{"formula": "LiAlTe2", "sg": "I-42d", "xc": "GGA-PBEsol", "ε(0)": 8}
{"formula": "NiAu", "sg": "R3̄m", "xc": "MACE-MPA-0 (machine-learned potential)", "formation energy per atom [eV per atom]": 0.2}
{"formula": "IrCu", "sg": "R3̄m", "xc": "GGA-PBEsol", "calculated E_gap [eV]": 0.0}
{"formula": "InGaS₂", "sg": "R3m", "xc": "PBE+D3(BJ)", "calculated E_gap [eV]": 0.9}
{"formula": "KBiPb", "sg": "Imma", "xc": "PET-OMat-S (machine-learned potential)", "formation energy per atom [eV per atom]": -0.3}
{"formula": "ScGa₂Al₃N₆(010) surface", "sg": "C2/m", "case": "d_slab = 8.9 Å", "xc": "PBE0", "ionization potential [eV]": 5.9}
{"formula": "TiTaGeSi3", "sg": "C2", "case": "(100) surface, 6.3 Å film", "xc": "GGA-PBEsol", "E_surf [J/m²]": 2.1}
{"formula": "SbVTe₄", "sg": "Pmn2₁", "xc": "PET-OMAD-S (machine-learned potential)", "formation energy per atom [eV per atom]": -0.1}
{"formula": "Ge₂TeSe", "sg": "Pmc2₁", "case": "2D form, 3 monolayers", "xc": "rev-vdW-DF2", "remark": "doubtful", "ionization potential [eV]": 4.3}
{"formula": "D03 Mn₃Si(110) surface", "case": "d_slab = 7.9 Å", "xc": "RPBE", "remark": "doubtful", "total magnetic moment per atom [Bohr magnetons per atom]": 0.9}
{"formula": "Cs3HF2", "sg": "Immm", "case": "(001) surface, 6.4 Å film", "xc": "PBEsol+D3(BJ)", "ionization potential [eV]": 3.6}
{"formula": "Zr₃Cu₂Au₂Pb₂", "sg": "Amm2", "xc": "GGA-PBE", "remark": "doubtful: it includes the strain energy of another functional's geometry", "formation energy per atom [eV per atom]": -0.2}
{"formula": "Fe2Co2PtNi7", "sg": "Pmm2", "xc": "GGA-PBE", "N(E) within ~0.4 eV of EF [states/eV per atom]": 0.978, "degree of spin polarisation around EF [%]": -55.89, "maximum local spin moment [μ_B]": 2.820}
{"formula": "YGa2N3", "sg": "P3m1", "case": "Mn substituting for Ga (site 2 of 2), 1 in 8", "xc": "PBEsol+U", "total magnetization of the cell [μ_B]": 4, "maximum local spin moment [μ_B]": 4.034}
{"formula": "KAlMo2O8", "sg": "P-3m1", "xc": "PET-OMat-S (machine-learned potential)", "atomic volume [Å³ per atom]": 17}
{"formula": "Zr₅Al₂C₃", "sg": "C2/m", "case": "N replacing C (site 2 of 2), substitution level 1/9", "xc": "GGA-PBE", "N(E) within ~0.4 eV of EF [states/eV per atom]": 0.326}
{"formula": "MnMoN₂(112̄0) surface", "sg": "P6₃/mmc", "case": "d_slab = 4.2 Å", "xc": "GGA-PBE", "remark": "doubtful: it includes the strain energy of another functional's geometry", "E_surf [J/m²]": 2.6}
{"formula": "Al₂PSb(010) surface", "sg": "Cm", "case": "d_slab = 4.1 Å", "xc": "PET-MAD-S 1.6 (machine-learned potential)", "E_surf [J/m²]": 0.6}
{"formula": "Si₂AsP", "sg": "Cm", "case": "2D form, 2 monolayers", "xc": "vdW-DF-cx", "remark": "doubtful", "electron affinity [eV]": 4.2}
{"formula": "beta-NiAl(110) surface", "case": "d_slab = 6.1 Å", "lab value": "work function 4.8 eV (single crystal, (110) face)", "xc": "GGA-PBE", "work function [eV]": 4.6}
{"formula": "GeSi₅(100) surface", "sg": "Imm2", "case": "H-terminated 5.8 Å slab", "xc": "SCAN", "electron affinity [eV]": 3.3}
{"formula": "Al2NP", "sg": "R-3m", "case": "(11-20) surface, 6.3 Å film", "xc": "GGA-PBEsol", "N(E) within ~0.2 eV of EF [states/eV per atom]": 0.143}
{"formula": "HfTiGe₂Si₂", "sg": "F222", "case": "Sc replacing Ti, 16.7% Sc-doped", "xc": "GGA-PBEsol", "length of lattice vector a [Å]": 5.002, "lattice constant b [Å]": 8.560, "cell parameter along the c axis [Å]": 8.882, "⟨d⟩ from the doped site to its 10 NNs [Å]": 2.823, "change in average atomic volume [%]": 1.027}
{"formula": "Sn2SiGe3", "sg": "P3m1", "case": "In substituting for Sn (site 2 of 2), 1 in 8", "xc": "PET-OMat-S (machine-learned potential)", "energy of substitution [eV]": 0.3}